| compound | symmetry | method | result | experiment |
|---|---|---|---|---|
| Bi2Te3 | R-3m | MACE-MPA-0+D3(BJ) (machine-learned potential) | Hill-averaged shear modulus GH 18.29 GPa; polycrystalline Young's modulus (Hill) 47.61 GPa; elastic stiffness c11 68.95 GPa; elastic stiffness c12 23.73 GPa; elastic stiffness c13 30.84 GPa; elastic stiffness c33 52.44 GPa | shear modulus 18 GPa (polycrystal, 300 K, resonant ultrasound), Young's modulus 32.4 GPa (single crystal, bulk, nanoindentation), C11 68.47 GPa (single crystal, 300 K), C12 21.77 GPa (single crystal, 300 K), C13 27.04 GPa (single crystal, 300 K), C33 47.68 GPa (single crystal, 300 K, sound velocity) |
| Pt3Zn3Ga2 | Pm | PET-OMat-S (machine-learned potential) | Hill-averaged shear modulus GH 27.87 GPa; polycrystalline Young's modulus (Hill) 77.70 GPa | - |
| LiBiO3 | R32 | SevenNet-l3i5 (machine-learned potential) | Hill-averaged shear modulus GH 43.83 GPa; polycrystalline Young's modulus (Hill) 113.0 GPa; highest Γ-point phonon frequency of the simulation cell 611.0 1/cm; energy relative to the ordered R3c structure 0.787 meV/atom | - |
| Zr2VN3 | P-6m2 | PET-MAD-S 1.6 (machine-learned potential) | Hill-averaged shear modulus GH 147.5 GPa; polycrystalline Young's modulus (Hill) 366.2 GPa; elastic stiffness c11 435.5 GPa; elastic stiffness c12 106.8 GPa; elastic stiffness c13 114.2 GPa; elastic stiffness c33 607.7 GPa | - |